First-principles data

1. GeMnO3 (R-3): DFT (LDA) largest on-site spin moment 2.802 μB; vs measured: GeMnO3 (orthopyroxene (enstatite type), Pbca): ordered moment 4.37 μB (for Mn, 1.1 K, first Mn sublattice, neutron diffraction)
2. scacchite (MnCl2) (R-3m): DFT (LDA) (remark: not the ground state) largest on-site spin moment 4.449 μB
3. Tl2Cr2As2O7 (P1): DFT-r2SCAN largest on-site spin moment 2.920 μB
4. NaTiSi2O6 (C2/c), +1.5% uniaxial strain along [100]: SCAN largest on-site spin moment 0.857 μB
5. cubic CuRh2O4: DFT-PBE largest on-site spin moment 0.303 μB; vs measured: CuRh2O4 (I41/amd): ordered moment 0.56 μB (for Cu, reduced by quantum fluctuations, at 4 K, by neutron diffraction, on a powder)
6. Fe2Co2PtNi (P4mm): DFT-PBEsol largest on-site spin moment 2.790 μB
7. Cs2Co3TiF12 (C2/m): PBE+U largest on-site spin moment 2.780 μB
8. Mg3Cr2O7 (Cmcm): PBE+U largest on-site spin moment 2.210 μB
9. Eu2Zn3Sn (Pmc21): PBE+U largest on-site spin moment 6.750 μB
10. KCoMo2O8 (C2/m): PBE+U largest on-site spin moment 3.140 μB
11. LiCaCrF6 (P-31c), opposite spins on successive (0001) layers: DFT-PBE largest on-site spin moment 2.702 μB
12. MoTaS3Se (P-6m2), in the MoReS3Se lattice: DFT-PBE largest on-site spin moment 0.000 μB